Computed values

When monoclinic Sr4Mg4GaSiSn2 [Pm] is calculated with r2SCAN+rVV10, the mean atomic volume is 28.2 Å3/atom.
We ran PET-OMAD-S (machine-learned potential) on LiTlSe2 [I-42d] and found that its mean atomic volume is 26.8 Å3/atom.
We ran MACE-MPA-0 (machine-learned potential) on Ge3SiC4 [Cm] and found that its mean atomic volume is 12.4 Å3/atom.
When monoclinic MgHgZn6SeSTe6 [Cm] is calculated with N12, the mean atomic volume is 27.6 Å3/atom.
When orthorhombic Ba2SrAg [Pnma] is calculated with r2SCAN+rVV10, the mean atomic volume is 46.3 Å3/atom.
When hexagonal AsSeCl [P63mc] is calculated with r2SCAN+D3(BJ), the mean atomic volume is 24.0 Å3/atom.
When tetragonal Ta4VMo [I4/mmm] is calculated with HISS, the mean atomic volume is 16.8 Å3/atom.
When InGa2AlO6 [C2/c] is calculated with r2SCAN meta-GGA, the mean atomic volume is 11.0 Å3/atom.
We ran EAM (force field) on hexagonal NiCu3 [P-6m2] and found that its mean atomic volume is 11.7 Å3/atom.
We ran r2SCAN+SOC on Ca2IrZn6 [P-3m1] and found that its mean atomic volume is 17.7 Å3/atom.
We ran DFT (PBEsol) on cubic Ni6InGaN [F-43m] and found that its mean atomic volume is 11.2 Å3/atom.
When CdAl4As2P2S [Pm] is calculated with DFT (PBEsol), the mean atomic volume is 22.1 Å3/atom.
We ran PET-MAD-S 1.6 (machine-learned potential) on tetragonal Ta2Nb5Pd [I4/mmm] and found that its mean atomic volume is 17.6 Å3/atom.
We ran DFT (PBEsol) on ε-dititanium nitride and found that its mean atomic volume is 12.0 Å3/atom. Experimentally, it has a volume of 12.37 Å³/atom (diffraction).
When tetragonal CrPt [P4/mmm] is calculated with DFT-LDA (remark: doubtful), the mean atomic volume is 12.9 Å3/atom.
When orthorhombic Sc4AlBiN2 [Amm2] is calculated with r2SCAN meta-GGA, the mean atomic volume is 16.9 Å3/atom.
When monoclinic Cd2Zn4S2TeSe3 [C2] is calculated with DFT (PBEsol), the mean atomic volume is 21.4 Å3/atom.
When tetragonal CsHBr2 [I4/mcm] is calculated with PET-MAD-S 1.6 (machine-learned potential), the mean atomic volume is 34.6 Å3/atom.
When monoclinic Zr2WCr2Mo [C2/m] is calculated with r2SCAN meta-GGA, the mean atomic volume is 16.7 Å3/atom.
We ran DFT (PBEsol) on CsCl-type barium telluride and found that its mean atomic volume is 36.3 Å3/atom. When BaTe (Fm-3m) is measured, the volume is 42.62 Å³/atom (diffraction).
We ran DFT (PBEsol) on rhombohedral Ta3C2 [R-3m] and found that its mean atomic volume is 12.5 Å3/atom.
We ran PET-OMat-S (machine-learned potential) on tetragonal NbFeNiGa [I-4m2] and found that its mean atomic volume is 13.3 Å3/atom.
We ran vdW-DF-cx on hexagonal TaW2 [P63/mmc] and found that its mean atomic volume is 17.1 Å3/atom.
We ran r2SCAN meta-GGA on hexagonal Ca3Au2AgIn3 [P-62m] and found that its mean atomic volume is 23.7 Å3/atom.
We ran DFT (PBEsol) on CuAlSTe [Ama2] and found that its mean atomic volume is 22.2 Å3/atom.
When orthorhombic Sc2Fe4SiGeC2 [Amm2] is calculated with HSE06 hybrid DFT, the mean atomic volume is 12.0 Å3/atom.
We ran r2SCAN+D3(BJ) on orthorhombic InAlS3 [Cmc21] and found that its mean atomic volume is 22.2 Å3/atom.
We ran DFT (PBEsol) on cubic NbMnRuGa [F-43m] and found that its mean atomic volume is 13.7 Å3/atom.
When YGa [Cmcm] is calculated with DFT-LDA, the mean atomic volume is 22.4 Å3/atom. Measurements on it find a volume of 23.79 Å³/atom (diffraction).
We ran PET-OMat-S (machine-learned potential) on TiTlSn [P21/m] and found that its mean atomic volume is 24.7 Å3/atom.
We ran rev-vdW-DF2 on orthorhombic copper germanate [Pmma] and found that its mean atomic volume is 12.1 Å3/atom. As measured, it has a volume of 11.95 Å³/atom (diffraction).
When Zr2TaMoC4 [R3m] is calculated with SevenNet-l3i5 (machine-learned potential), the mean atomic volume is 11.9 Å3/atom.